Computed values

Hf2Nb2Cu [I4/mmm] by PET-OMat-S (machine-learned potential) → VRH shear modulus G 37.21 GPa, Hill-averaged Young's modulus 101.8 GPa, C11 185.9 GPa, C12 103.5 GPa, C13 103.7 GPa, C33 166.7 GPa
Sn2ScSbS5 [R3m] by rVV10 → VRH shear modulus G 15.48 GPa, Hill-averaged Young's modulus 40.32 GPa, C11 75.40 GPa, C12 30.53 GPa, C13 22.77 GPa, C33 33.52 GPa
Cs2Ag2ZrS3Se [P1, no. 1] by MACE-MPA-0 (machine-learned potential) → VRH shear modulus G 12.24 GPa, Hill-averaged Young's modulus 30.98 GPa, Hill-averaged Poisson ratio 0.265, speed of sound (longitudinal, polycrystalline) 2.960 km/s, transverse acoustic velocity v_T in polycrystalline form 1.673 km/s, Debye temperature from elastic constants 175.3 K
antiperovskite Sc3TlC by DFT (PBEsol) → VRH shear modulus G 87.62 GPa, Hill-averaged Young's modulus 205.9 GPa, C11 232.1 GPa, C12 42.42 GPa, C44 83.10 GPa, Hill-averaged Poisson ratio 0.175
La2AgCu3 [Pmm2, no. 25] by PET-OMat-S (machine-learned potential) → VRH shear modulus G 13.63 GPa, Hill-averaged Young's modulus 38.10 GPa, Hill-averaged Poisson ratio 0.398, speed of sound (longitudinal, polycrystalline) 3.324 km/s, transverse acoustic velocity v_T in polycrystalline form 1.368 km/s, Debye temperature from elastic constants 164.7 K
BaBe2N2 [I4/mcm, no. 140] by r2SCAN meta-GGA → VRH shear modulus G 64.47 GPa, Hill-averaged Young's modulus 160.7 GPa, C11 234.4 GPa, C12 136.3 GPa, C13 32.07 GPa
CsK2InCl4 [P2/m] by DFT (PBEsol) → VRH shear modulus G 8.04 GPa, Hill-averaged Young's modulus 21.05 GPa, Hill-averaged Poisson ratio 0.309, speed of sound (longitudinal, polycrystalline) 3.148 km/s, transverse acoustic velocity v_T in polycrystalline form 1.656 km/s
TiGe3O8 [C222, no. 21] by r2SCAN meta-GGA → VRH shear modulus G 84.15 GPa, Hill-averaged Young's modulus 221.0 GPa, largest normal-mode wavenumber at the simulation cell's Brillouin-zone center 840.1 cm^-1, enthalpy of mixing ΔH_mix from the I41/amd end members TiO2 and GeO2 15.78 meV atom⁻¹, Hill-averaged Poisson ratio 0.313, speed of sound (longitudinal, polycrystalline) 7.790 km/s
Mg4Te3O [P-43m, no. 215] by SevenNet-0 (machine-learned potential) → VRH shear modulus G 12.86 GPa, Hill-averaged Young's modulus 35.27 GPa, C11 58.39 GPa, C12 39.49 GPa, C44 15.79 GPa, Hill-averaged Poisson ratio 0.372
LuAl [Pm-3m, no. 221] by SevenNet-l3i5 (machine-learned potential) → VRH shear modulus G 13.98 GPa, Hill-averaged Young's modulus 39.23 GPa, C11 71.57 GPa, C12 65.70 GPa, C44 33.82 GPa, Hill-averaged Poisson ratio 0.403
SrAg2GaGe [Imm2, no. 44] by PET-OMat-S (machine-learned potential) → VRH shear modulus G 17.77 GPa, Hill-averaged Young's modulus 47.92 GPa, Hill-averaged Poisson ratio 0.348, speed of sound (longitudinal, polycrystalline) 3.408 km/s, transverse acoustic velocity v_T in polycrystalline form 1.645 km/s, Debye temperature from elastic constants 194.9 K
Mg3TiRh4 [P4/mmm, no. 123] by MACE-MPA-0 (machine-learned potential) → VRH shear modulus G 63.67 GPa, Hill-averaged Young's modulus 164.9 GPa, C11 231.6 GPa, C12 84.62 GPa, C13 98.24 GPa, C33 185.4 GPa
Sr2Cu3Sn [R-3m] by PET-OMat-S (machine-learned potential) → VRH shear modulus G 20.03 GPa, Hill-averaged Young's modulus 53.12 GPa, C11 81.87 GPa, C12 31.96 GPa, C13 38.70 GPa, C33 75.99 GPa
NaGeSb [R3m, no. 160] by N12 → VRH shear modulus G 16.75 GPa, Hill-averaged Young's modulus 41.84 GPa, C11 66.12 GPa, C12 14.62 GPa, C13 15.59 GPa, C33 35.86 GPa
InGaNAs [Pmc21] by PET-OMat-S (machine-learned potential) → VRH shear modulus G 36.28 GPa, Hill-averaged Young's modulus 94.88 GPa, Hill-averaged Poisson ratio 0.307, Vickers hardness (empirical model) 5.478 GPa, speed of sound (longitudinal, polycrystalline) 4.722 km/s, transverse acoustic velocity v_T in polycrystalline form 2.489 km/s
Al6BSb7 [R3m, no. 160] by PET-OMat-S (machine-learned potential) → VRH shear modulus G 28.73 GPa, Hill-averaged Young's modulus 72.75 GPa, C11 91.85 GPa, C12 32.70 GPa, C13 27.71 GPa, C33 107.1 GPa
GaIn4As3Bi2 [R3m, no. 160] by DFT (PBEsol) → VRH shear modulus G 22.26 GPa, Hill-averaged Young's modulus 57.71 GPa, C11 82.15 GPa, C12 31.69 GPa, C13 27.06 GPa, C33 89.01 GPa
GaSBr [Pmn21, no. 31] by DFT-LDA → VRH shear modulus G 15.40 GPa, Hill-averaged Young's modulus 38.15 GPa, Hill-averaged Poisson ratio 0.239
AlB2-type zirconium diboride by PET-OMAD-S (machine-learned potential) → VRH shear modulus G 201.2 GPa, Hill-averaged Young's modulus 463.1 GPa, C11 512.5 GPa, C12 48.83 GPa, C13 129.3 GPa, C33 356.6 GPa; vs experiment: shear modulus 220 GPa (ceramic), Young's modulus 500 GPa (ceramic, 298 K), C11 567.8 GPa (single crystal, 300 K), C12 56.9 GPa (single crystal, 300 K), C13 120.5 GPa (single crystal, 300 K), C33 436 GPa (hexagonal)
ordered In0.4Ga0.4Al0.2P [I-4m2, no. 119] by PET-OMAD-S (machine-learned potential) → VRH shear modulus G 35.84 GPa, Hill-averaged Young's modulus 92.43 GPa, C11 130.2 GPa, C12 32.90 GPa, C13 56.59 GPa, C33 105.6 GPa
ordered CdS0.8Te0.2 [R3m, no. 160] by DFT-LDA → VRH shear modulus G 15.48 GPa, Hill-averaged Young's modulus 42.90 GPa, C11 87.29 GPa, C12 55.24 GPa, C13 45.97 GPa, C33 94.97 GPa
ordered Ge0.75Sn0.25O2 [C2/m, no. 12] by DFT (PBEsol) → VRH shear modulus G 117.6 GPa, Hill-averaged Young's modulus 298.9 GPa, Hill-averaged Poisson ratio 0.271, speed of sound (longitudinal, polycrystalline) 7.662 km/s, transverse acoustic velocity v_T in polycrystalline form 4.295 km/s
SrAu2Zn2 [I4/mmm, no. 139] by MACE-MPA-0 (machine-learned potential) → VRH shear modulus G 15.05 GPa, Hill-averaged Young's modulus 41.53 GPa, C11 70.03 GPa, C12 44.00 GPa, C13 54.68 GPa, C33 80.85 GPa
Lu2PtPd [Fm-3m, no. 225] by PET-OMAD-S (machine-learned potential) → VRH shear modulus G 37.86 GPa, Hill-averaged Young's modulus 102.6 GPa, C11 162.8 GPa, C12 94.99 GPa, C44 40.74 GPa, Hill-averaged Poisson ratio 0.355
Nb4Co [Fmmm] by PET-OMat-S (machine-learned potential) → VRH shear modulus G 41.38 GPa, Hill-averaged Young's modulus 115.2 GPa, Hill-averaged Poisson ratio 0.393, speed of sound (longitudinal, polycrystalline) 5.232 km/s, transverse acoustic velocity v_T in polycrystalline form 2.201 km/s, Debye temperature from elastic constants 289.7 K
RbCrTeS [Cm] by PET-OMat-S (machine-learned potential) → VRH shear modulus G 18.97 GPa, Hill-averaged Young's modulus 48.89 GPa, largest normal-mode wavenumber at the simulation cell's Brillouin-zone center 278.8 cm^-1, enthalpy of mixing ΔH_mix from the R3m end members RbCrS2 and RbCrTe2 51.44 meV atom⁻¹, Hill-averaged Poisson ratio 0.288, speed of sound (longitudinal, polycrystalline) 3.727 km/s
MgCd3Zn2Se6 [P1, no. 1] by DFT (PBEsol) → VRH shear modulus G 18.74 GPa, Hill-averaged Young's modulus 50.49 GPa, largest normal-mode wavenumber at the simulation cell's Brillouin-zone center 278.4 cm^-1, enthalpy of mixing ΔH_mix from the Cc end members Mg2ZnSe3 and Cd2ZnSe3 0.546 meV atom⁻¹, Hill-averaged Poisson ratio 0.347, speed of sound (longitudinal, polycrystalline) 3.921 km/s
Al5P2AsN2 [I-4m2, no. 119] by PET-MAD-S 1.6 (machine-learned potential) → VRH shear modulus G 63.63 GPa, Hill-averaged Young's modulus 161.9 GPa, C11 210.1 GPa, C12 67.66 GPa, C13 91.99 GPa, C33 150.7 GPa
Ta2Fe3Ni [R-3m, no. 166] by EAM (force field) → VRH shear modulus G 86.93 GPa, Hill-averaged Young's modulus 229.3 GPa, C11 323.6 GPa, C12 148.0 GPa, C13 152.6 GPa, C33 347.2 GPa
L12 VPd3 by MEAM (force field) (remark: not the ground state) → VRH shear modulus G 64.38 GPa, Hill-averaged Young's modulus 176.1 GPa, C11 271.2 GPa, C12 196.4 GPa, C44 92.62 GPa, Hill-averaged Poisson ratio 0.367; vs experiment: VPd3 (I4/mmm): shear modulus 75.5 GPa (ultrasonic sound velocities at 10 MHz)
ordered Ga0.25Al0.75N [Pm, no. 6] by DFT (PBEsol) → VRH shear modulus G 116.2 GPa, Hill-averaged Young's modulus 292.0 GPa, Hill-averaged Poisson ratio 0.256, Vickers hardness (empirical model) 17.55 GPa, speed of sound (longitudinal, polycrystalline) 9.394 km/s
Sn3NiN [Cmcm, no. 63] by PET-OMat-S (machine-learned potential) → VRH shear modulus G 25.18 GPa, Hill-averaged Young's modulus 68.84 GPa, Hill-averaged Poisson ratio 0.367, speed of sound (longitudinal, polycrystalline) 3.873 km/s, transverse acoustic velocity v_T in polycrystalline form 1.776 km/s, Debye temperature from elastic constants 228.1 K